[WC] Ga₂PAs [R3m, #160], lattice parameters set to In₂PAs values: computed band-gap energy = 0.00 eV; vs observed: unstrained Ga2PAs (alloy, F-43m): band gap 2.0 eV (300 K)
[LDA] SnSb₂Te₄, atomically thin sheet, in-plane uniaxial ε = +1.5%, ⊥ shortest lattice translation: computed band-gap energy = 0.50 eV